Task: estimate the r²SCAN+U result for RbCuO (I4/mmm, no. 139).
Answer: atomic volume 21.8 Å3/atom
Measurements on it find a volume of 22.04 Å³/atom (diffraction).

Q: What does r²SCAN give for Li3TaO4 (trilithium tantalate) (P2/c, no. 13)?
A: The shear modulus G is 62 GPa and the Young modulus is 153 GPa.